DFT results

ordered Ga0.5Al0.5N in P3m1, (10-10) facet | band alignment in G0W0 (on r2SCAN's bands) | ionisation energy by G0W0 at the most stable face: 7.19 eV | electron affinity by G0W0: 2.45 eV
Ca11Cd(O2)6F12 in P1 | r²SCAN | shear modulus: 43 GPa | Young's modulus: 111 GPa
SrPbSe2 in P4/mmm | r2SCAN+rVV10 | formation energy: -1.53 eV/atom
sodium lutetium sulfide in R-3m | r²SCAN | density: 5.04 g/cm³ | energy above competing phases: -175 meV/atom | cohesive energy: 4.93 eV/atom
Zn3BeS4 in I-42m | the study of doping limits (r2SCAN+rVV10, against HSE06's band edges) | p-type doping limit above the valence-band top: -0.26 eV | n-type doping limit below the conduction-band bottom: 0.78 eV
Ba16Ti7GeSe32 in Cm | HSEsol | computed band gap: 2.70 eV
BaLaCuTe3 in Pnma | r2SCAN+rVV10 | volume: 33.2 Å³/atom [expt.: volume = 32.60 Å³/atom (diffraction)]
HfMoN2 in P6_3/mmc, (10-13) facet | r²SCAN | surface energy: 0.31 J/m2
Sr3Al3N5 in P-1 | HSE06 | computed band gap: 3.39 eV
C49 HfSi2 in Cmcm | r2SCAN, with faces that a learned potential relaxed and DFT didn't | formation energy of a 5 nm particle, from slabs that a learned potential relaxed and DFT didn't: -0.326 eV per atom
La5Te7 in C2/m, (20-3) facet | r2SCAN+rVV10 | work function: 3.97 eV
Cr3Si-type Mo3Os, (310) facet | r2SCAN+rVV10 | surface energy: 3.56 J/m2